- hexagonal BN (P-6m2, #187): HSE calculated minimum direct band gap 5.842 eV [experiment: BN (hexagonal (h-BN), P63/mmc): smallest direct gap 6.45 eV (film, doped, 300 K, photocurrent excitation spectroscopy)]
- orthorhombic NiSi (Pnma, #62), (001) facet, 11.0 Å thick film: GGA-PBEsol E_surf 2.13 J/m2
- monoclinic Al₃P₂As (Cm, #8): PBE+D3 calculated E_gap 1.46 eV
- hexagonal NbW₂MoS₈ (P-6m2, #187), V_S⁰ (site 3 of 4), 36-atom supercell: LDA DOS near EF (about ±0.4 eV) 0.210 states/eV per atom
- alpha-quartz SiO₂ (P3₂21, #154), (0001) facet, 9.1 Å thick film: r2SCAN+D4 ionisation energy 8.73 eV [experiment: SiO2 (amorphous): ionisation energy 9.4 eV]
- tetragonal Fe₂PtPd (P4/mmm, #123), (110) facet, 7.7 Å thick film: GGA-PBE mean NN distance 2.619 Å, separation of the film's two opposite outermost atomic planes 5.843 Å, shortest interatomic distance d_min 2.583 Å
- HfMoSi (Pnma), (001) surface, 12.3 Å film: GGA-PBE mean NN distance 2.583 Å, separation of the film's two opposite outermost atomic planes 10.64 Å, shortest interatomic distance d_min 2.489 Å
- HfTaSe4 (P-3m1), As substituting for Se (next to 3 Hf), 1 in 16: r2SCAN+rVV10 DOS near EF (about ±0.4 eV) 0.346 states/eV per atom